With SevenNet-l3i5 (machine-learned potential), we obtain for LiBa2CuO4 (space group P4/mmm) a mean atomic volume of 15.9 Å³/atom.
Measurements on La2O3 (Ia-3) find a volume of 18.62 Å³/atom (diffraction). With DFT (PBEsol), we obtain for hexagonal La2O3 (space group P-3m1) a mean atomic volume of 16.0 Å³/atom.
Calculations on CsNaZn₂As₂ (space group P4mm, tetragonal) with DFT (PBEsol) yield a mean atomic volume of 25.5 Å³/atom.
Calculations on Cu3FeS4 (space group P-43m) with HSE06 hybrid DFT yield a ΔHf of -0.30 eV per atom.